First-principles data

Crystal, Space group, Case, Method, Remark, Work function [eV], observed
CoGe2Nb (100) surface, P4/nmm, film thickness 5.5 Å, DFT-HSE06, -, 4.54, -
F4Nb, I4/mmm, "atomically thin sheet, 3 monolayers", DFT (LDA), -, 5.42, -
ordered In0.6Ga0.4Te (110) surface, I4/mmm, film thickness 6.1 Å, HSE12, -, 4.50, -
perovskite IrO3Sr (100) surface, Pnma, film thickness 11.2 Å, r2SCAN+SOC, "doubtful: the cells may differ in a second way, such as a distortion that only some of them made, so their differences needn't come from the stated change", 5.18, "IrO3Sr (orthorhombic perovskite, Pnma): work function 5.3 eV (film, XPS secondary electron cut-off)"
CsPtF6, R-3m, "(11-20) surface, 12.0 Å film", vdW-DF3-opt2, -, 8.04, -
Hf3N4Sc2 (10-10) surface, P-3m1, film thickness 11.0 Å, SG4, -, 3.57, -
Al4Ca (100) surface, I4/mmm, film thickness 6.4 Å, DFT-PBEsol, -, 4.14, -
Mo2S10Ta2W, Cm, "atomically thin sheet, 2 monolayers", HSE06+D3(BJ), -, 6.08, -
LaPd8In2, P-1, "(010) surface, 6.2 Å film", DFT-PBEsol, -, 4.68, -
C3Si2W (100) surface, Imm2, film thickness 4.6 Å, EV93, -, 4.17, -
Ag2IrZn8 (001) surface, Immm, film thickness 11.4 Å, DFT-PBEsol, -, 4.18, -
MoSe4Ti, Cm, "atomically thin sheet, 2 monolayers", r2SCAN+D3(BJ)-ATM, -, 5.83, -
SrCoGe2, R-3m, "(11-20) surface, 4.0 Å film", DFT-PBEsol, -, 3.57, -
ThZn4 (100) surface, I4/mmm, film thickness 8.4 Å, r2SCAN+SOC, -, 4.01, -
Au3Sn3Sr (010) surface, Pmmn, film thickness 11.2 Å, HSEsol, -, 4.04, -
LaSeSn (100) surface, I4/mmm, film thickness 6.3 Å, DFT-r2SCAN, -, 3.92, -
LiPdScSn (110) surface, F-43m, film thickness 11.4 Å, DFT-HSE06, doubtful, 2.83, -
Pd3AsSe, C2/m, "(100) surface, 15.3 Å film", DFT-r2SCAN, -, 4.84, -
MgYRh, P-62m, "(10-10) surface, 6.3 Å film", TASK, -, 2.74, -
β-O2Pt (100) surface, Pnnm, film thickness 8.9 Å, mTASK, -, 6.51, -
AsCoNi (110) surface, F-43m, film thickness 5.7 Å, DFT-r2SCAN, -, 4.60, -
Ru3W (100) surface, I4/mmm, film thickness 9.5 Å, r2SCAN+SOC, -, 4.66, -
CuMgP (10-10) surface, P6_3mc, film thickness 10.2 Å, DFT-PBEsol, -, 4.33, -
IrPtRh2 (110) surface, P4/mmm, film thickness 3.8 Å, DFT-PBEsol, -, 5.64, -